EAM (force field) gives TiAgAl2 (I-4m2, tetragonal) a G_VRH of 20.31 GPa, an E_Hill of 56.26 GPa, an elastic constant C11 of 97.51 GPa, an elastic constant C12 of 76.05 GPa, an elastic constant C13 of 72.95 GPa and an elastic constant C33 of 96.02 GPa.
DFT (PBEsol) predicts that rosiaite-type CaSb2O6 has a G_VRH of 53.51 GPa, an E_Hill of 137.3 GPa, an elastic constant C11 of 248.7 GPa, an elastic constant C12 of 115.2 GPa and an elastic constant C13 of 55.97 GPa.
PET-OMAD-S (machine-learned potential) gives rock-salt NaF (Fm-3m) a G_VRH of 31.29 GPa, an E_Hill of 76.53 GPa, an elastic constant C11 of 97.92 GPa, an elastic constant C12 of 20.10 GPa, an elastic constant C44 of 27.04 GPa and a Voigt-Reuss-Hill Poisson ratio ν_VRH of 0.223. In experiments on it, the shear modulus is 30.7 GPa, the Young's modulus is 76 GPa, the C11 is 96 GPa (single crystal, 298 K, adiabatic), the C12 is 24.3 GPa (NaCl structure, single crystal, 298 K, adiabatic, ultrasonic), the C44 is 28.99 GPa (4.2 K) and the Poisson's ratio is 0.236 (NaCl structure, polycrystal, 298 K, Voigt-Reuss-Hill average of single-crystal constants, from single-crystal elastic constants).
DFT (PBEsol) predicts that ordered KI0.25Br0.75 (Pm-3m, cubic) has a G_VRH of 7.42 GPa, an E_Hill of 18.97 GPa, a max. Γ phonon freq. (computed cell) of 146.3 cm^-1, a KI–KBr mixing energy (Fm-3m endmembers as reference) of 14.42 meV/atom, a Voigt-Reuss-Hill Poisson ratio ν_VRH of 0.278 and an isotropic aggregate VP of 2.888 km s⁻¹.
DFT (PBEsol) gives Cs2HF (P4/mmm, tetragonal) a G_VRH of 9.46 GPa, an E_Hill of 23.96 GPa, a max. Γ phonon freq. (computed cell) of 520.0 cm^-1, a CsF–CsH mixing energy (Fm-3m endmembers as reference) of 5.667 meV/atom, a Voigt-Reuss-Hill Poisson ratio ν_VRH of 0.267 and an isotropic aggregate VP of 2.643 km s⁻¹.
PET-OMAD-S (machine-learned potential) gives TaP (Fdd2, orthorhombic) a G_VRH of 108.8 GPa, an E_Hill of 276.8 GPa, an elastic constant C11 of 337.4 GPa, an elastic constant C12 of 168.8 GPa, an elastic constant C13 of 138.2 GPa and an elastic constant C33 of 271.6 GPa.
PET-OMAD-S (machine-learned potential) predicts that antifluorite Mg2Pb has a G_VRH of 25.30 GPa, an E_Hill of 62.49 GPa, an elastic constant C11 of 66.27 GPa, an elastic constant C12 of 25.83 GPa, an elastic constant C44 of 29.39 GPa and a Voigt-Reuss-Hill Poisson ratio ν_VRH of 0.235. As measured, it has a shear modulus of 28.3 GPa, a Young's modulus of 68.2 GPa, a C11 of 71.7 GPa, a C12 of 22.1 GPa, a C44 of 30.9 GPa and a Poisson's ratio of 0.21.
PET-MAD-S 1.6 (machine-learned potential) predicts that Ag2CuSn (I-4m2, tetragonal) (remark: doubtful: it relaxed to a cell whose proportions differ from the given one's by over 8%) has a G_VRH of 15.53 GPa, an E_Hill of 44.10 GPa, an elastic constant C11 of 122.6 GPa, an elastic constant C12 of 61.65 GPa, an elastic constant C13 of 89.92 GPa and an elastic constant C33 of 99.71 GPa.
PET-OMAD-S (machine-learned potential) predicts that ZnGeN2 (R-3m, rhombohedral) has a G_VRH of 102.4 GPa, an E_Hill of 264.7 GPa, an elastic constant C11 of 454.9 GPa, an elastic constant C12 of 124.1 GPa, an elastic constant C13 of 80.89 GPa and an elastic constant C33 of 432.4 GPa.
PBE+D3(BJ) gives ZnH2O2 (P-3m1) a G_VRH of 33.09 GPa, an E_Hill of 83.75 GPa, an elastic constant C11 of 144.8 GPa, an elastic constant C12 of 70.68 GPa and an elastic constant C13 of 22.16 GPa.
GFN1-xTB (tight binding) predicts that In2PAs (I-42d) has a G_VRH of 18.98 GPa, an E_Hill of 51.48 GPa, an elastic constant C11 of 76.20 GPa, an elastic constant C12 of 50.97 GPa, an elastic constant C13 of 51.50 GPa and an elastic constant C33 of 76.11 GPa.
DFT (PBEsol) predicts that Ga2PSb (P-4m2) has a G_VRH of 38.67 GPa, an E_Hill of 96.74 GPa, an elastic constant C11 of 122.6 GPa, an elastic constant C12 of 25.61 GPa, an elastic constant C13 of 45.58 GPa and an elastic constant C33 of 103.8 GPa.
PET-OMAD-S (machine-learned potential) predicts that rock salt CsCl has a G_VRH of 6.56 GPa, an E_Hill of 17.12 GPa, an elastic constant C11 of 33.11 GPa, an elastic constant C12 of 5.30 GPa, an elastic constant C44 of 3.76 GPa and a Voigt-Reuss-Hill Poisson ratio ν_VRH of 0.304. As measured, CsCl (Pm-3m) has a shear modulus of 10.1 GPa (298 K, Hill average of single-crystal elastic constants, ultrasonic) and a Poisson's ratio of 0.27. As measured, CsCl (cubic, Pm-3m) has a Young's modulus of 25 GPa (polycrystal, 293 K).
MACE-MPA-0 (machine-learned potential) gives ordered Ta0.5Nb0.5C (P4/mmm, tetragonal) a G_VRH of 199.2 GPa, an E_Hill of 504.9 GPa, an elastic constant C11 of 617.5 GPa, an elastic constant C12 of 288.1 GPa, an elastic constant C13 of 185.2 GPa and an elastic constant C33 of 707.6 GPa.
DFT (PBEsol) predicts that delafossite CuAlO2 (R-3m) has a G_VRH of 83.13 GPa, an E_Hill of 216.8 GPa, an elastic constant C11 of 303.0 GPa, an elastic constant C12 of 78.32 GPa and an elastic constant C13 of 96.77 GPa.
PBE+D3(BJ) gives berndtite (SnS2) (P-3m1, trigonal) ((0001) plane strained biaxially by +0.8%) a G_VRH of 23.09 GPa, an E_Hill of 56.79 GPa, an elastic constant C11 of 120.3 GPa, an elastic constant C12 of 30.75 GPa and an elastic constant C13 of 14.29 GPa.
DFT (PBEsol) predicts that rock-salt SrTe (Fm-3m) (+3.6% biaxial strain in the (111) plane) has a G_VRH of 20.05 GPa, an E_Hill of 49.29 GPa, a ΔE vs. the undeformed cell of 15.50 meV/atom, an average in-plane stress (tensile positive) of 1.863 GPa and a Voigt-Reuss-Hill Poisson ratio ν_VRH of 0.229.
MACE-MPA-0 (machine-learned potential) predicts that TiTaNb2 (P4mm) has a G_VRH of 12.20 GPa, an E_Hill of 35.52 GPa, an elastic constant C11 of 173.4 GPa, an elastic constant C12 of 113.2 GPa, an elastic constant C13 of 123.6 GPa and an elastic constant C33 of 148.0 GPa.
PET-OMAD-S (machine-learned potential) predicts that CSi7 (P3m1) has a G_VRH of 56.28 GPa, an E_Hill of 142.0 GPa, an elastic constant C11 of 162.9 GPa, an elastic constant C12 of 59.79 GPa, an elastic constant C13 of 53.91 GPa and an elastic constant C33 of 245.0 GPa.
PET-OMAD-S (machine-learned potential) predicts that YAlN2 (P3m1) has a G_VRH of 25.92 GPa, an E_Hill of 72.78 GPa, an elastic constant C11 of 175.9 GPa, an elastic constant C12 of 85.06 GPa, an elastic constant C13 of 105.5 GPa and an elastic constant C33 of 197.1 GPa.
DFT-LDA gives rock-salt LiCl (Fm-3m) a G_VRH of 27.64 GPa, an E_Hill of 67.74 GPa, an elastic constant C11 of 76.89 GPa, an elastic constant C12 of 23.20 GPa, an elastic constant C44 of 28.18 GPa and a Voigt-Reuss-Hill Poisson ratio ν_VRH of 0.225. Experimentally, LiCl (Fm-3m) has a shear modulus of 19.23 GPa (NaCl structure, polycrystal, 298 K, Voigt-Reuss-Hill average of single-crystal constants, from single-crystal elastic constants), a Young's modulus of 47.97 GPa (NaCl structure, polycrystal, 298 K, Voigt-Reuss-Hill average of single-crystal constants, from single-crystal elastic constants), a C11 of 49.4 GPa (single crystal, 300 K), a C12 of 22.8 GPa (single crystal, 300 K), a C44 of 24.6 GPa (rock-salt, single crystal, 298 K) and a Poisson's ratio of 0.244 (single crystal, 300 K).
PET-OMAD-S (machine-learned potential) gives InSb-I a G_VRH of 23.44 GPa, an E_Hill of 60.59 GPa, an elastic constant C11 of 69.50 GPa, an elastic constant C12 of 38.18 GPa, an elastic constant C44 of 30.72 GPa and a max. Γ phonon freq. (computed cell) of 175.3 cm^-1. In the lab, InSb (F-43m) shows a shear modulus of 23 GPa (isotropic average), a Young's modulus of 61.9 GPa (zincblende, isotropic polycrystal average), a C11 of 68.47 GPa (zincblende, 298 K), a C12 of 35.8 GPa (zincblende) and a C44 of 30 GPa (single crystal).
DFT (PBEsol) gives LaLiGe (P63mc, hexagonal) a G_VRH of 38.47 GPa, an E_Hill of 93.78 GPa, an elastic constant C11 of 110.9 GPa, an elastic constant C12 of 32.27 GPa, an elastic constant C13 of 34.49 GPa and an elastic constant C33 of 80.74 GPa.
PET-OMAD-S (machine-learned potential) gives fluorite-type PtAl2 (Fm-3m) a G_VRH of 45.34 GPa, an E_Hill of 122.2 GPa, an elastic constant C11 of 181.5 GPa, an elastic constant C12 of 108.9 GPa, an elastic constant C44 of 52.63 GPa and a Voigt-Reuss-Hill Poisson ratio ν_VRH of 0.347.
EAM (force field) predicts that Cu (Fm-3m) has a G_VRH of 47.95 GPa, an E_Hill of 128.9 GPa, an elastic constant C11 of 170.0 GPa, an elastic constant C12 of 121.8 GPa, an elastic constant C44 of 75.80 GPa and a Voigt-Reuss-Hill Poisson ratio ν_VRH of 0.344. In experiments on Cu (Fm-3m), the shear modulus is 44.1 GPa (fcc, polycrystal, annealed bar), the Young's modulus is 117 GPa (hard temper), the C11 is 170 GPa (fcc, single crystal, 298 K), the C12 is 123 GPa (fcc, single crystal, 298 K), the C44 is 75.42 GPa (295 K, reviewed average of published adiabatic measurements) and the Poisson's ratio is 0.35 (fcc, 293 K).
DFT (PBEsol) predicts that 2H-SiC (P63mc) (+1% biaxial strain in the (10-10) plane) has a G_VRH of 182.5 GPa, an E_Hill of 423.5 GPa, a ΔE vs. the undeformed cell of 3.399 meV/atom, an average in-plane stress (tensile positive) of 5.361 GPa and a Voigt-Reuss-Hill Poisson ratio ν_VRH of 0.160. As measured, unstrained SiC (phase not stated) has a Young's modulus of 470 GPa (293 K) and a Poisson's ratio of 0.19 (bulk value). As measured, unstrained SiC (α, P63mc) has a shear modulus of 177 GPa (ceramic, sintered).
PET-OMAD-S (machine-learned potential) predicts that NaInSe2 (R-3m, rhombohedral) has a G_VRH of 22.99 GPa, an E_Hill of 58.02 GPa, an elastic constant C11 of 81.35 GPa, an elastic constant C12 of 30.30 GPa, an elastic constant C13 of 23.66 GPa and an elastic constant C33 of 55.81 GPa.
PET-MAD-S 1.6 (machine-learned potential) gives WAlC2 (P3m1, trigonal) a G_VRH of 45.19 GPa, an E_Hill of 123.8 GPa, an elastic constant C11 of 274.9 GPa, an elastic constant C12 of 159.8 GPa, an elastic constant C13 of 161.0 GPa and an elastic constant C33 of 142.3 GPa.
DFT (PBEsol) gives TlBiS2 (R-3m, rhombohedral) a G_VRH of 24.71 GPa, an E_Hill of 63.21 GPa, an elastic constant C11 of 87.29 GPa, an elastic constant C12 of 26.38 GPa and an elastic constant C13 of 35.03 GPa.
PET-OMAD-S (machine-learned potential) gives ScAl2N3 (P3m1) a G_VRH of 74.43 GPa, an E_Hill of 195.1 GPa, an elastic constant C11 of 300.8 GPa, an elastic constant C12 of 112.9 GPa, an elastic constant C13 of 89.75 GPa and an elastic constant C33 of 362.2 GPa.
PET-MAD-S 1.6 (machine-learned potential) predicts that hexagonal NbB2 has a G_VRH of 161.5 GPa, an E_Hill of 381.0 GPa, an elastic constant C11 of 430.4 GPa, an elastic constant C12 of 72.87 GPa, an elastic constant C13 of 127.6 GPa and an elastic constant C33 of 282.4 GPa. In experiments on NbB2 (P6/mmm), the Young's modulus is 630 GPa.
DFT (PBEsol) predicts that Rb2PbCl6 (Fm-3m, cubic) has a G_VRH of 6.50 GPa, an E_Hill of 16.71 GPa, an elastic constant C11 of 19.11 GPa, an elastic constant C12 of 9.97 GPa and an elastic constant C44 of 8.23 GPa.